MgCd2ZnO4 (Pm) by DFT (PBEsol) → mean electron mass 0.13 electron masses
SnSiO4 (Cc), -1.2% uniaxial strain along [010] by DFT (PBEsol) → mean electron mass 0.53 electron masses
YScAl2N4 (Pmm2), -3% uniaxial deformation along [100] by DFT (PBEsol) → mean electron mass 0.33 electron masses
GeCuPF (P4/mmm), fixed SnCuPF cell by r2SCAN meta-GGA → elastic Debye temperature 329.3 K
InGa3B2P6 (P3m1) by SCAN (remark: doubtful: it includes the strain energy of another functional's geometry) → energy of formation -0.13 eV per atom
2H-CuInO2 by r2SCAN meta-GGA (remark: without LO-TO splitting) → top optical phonon 724 cm⁻¹ [measured: CuInO2 (3-layer polytype, R-3m): highest zone-centre phonon = 678 cm⁻¹ (powder, Raman)]
GaS, sheet, uniaxially strained in-plane by -0.8%, normal to a shortest lattice vector by revPBE+D3(BJ) (remark: without LO-TO splitting) → top optical phonon 373 cm⁻¹
zinc-blende ZnO, under biaxial strain of -3% in the (110) plane by DFT (PBEsol) (remark: doubtful) → mean electronic relative permittivity 6.237, long-wavelength refractive index (mean over directions) 2.498 [measured: unstrained ZnO (P63mc): refractive index = 2.02 (average, white pigment); unstrained ZnO (wurtzite, P63mc): electronic permittivity = 3.75]
BaPbTiSnO6 (F-43m), +1.2% uniaxial deformation along [001] by PET-OMAD-S (machine-learned potential) → volume 13.1 Å³ per atom
WNbS2Se2 (P3m1), under biaxial strain of +2.4% in the (0001) plane by GFN1-xTB (tight binding) → volume 18.3 Å³ per atom
MgPb2Zn5Te8 (P3m1) by DFT (PBE) → mean electron mass 0.65 electron masses
CuFe7C2 (P4/mmm), under biaxial strain of -1% in the (001) plane by PET-OMat-S (machine-learned potential) → energy relative to the unstrained cell 2.754 meV/atom, mean in-plane stress, positive in tension -4.253 GPa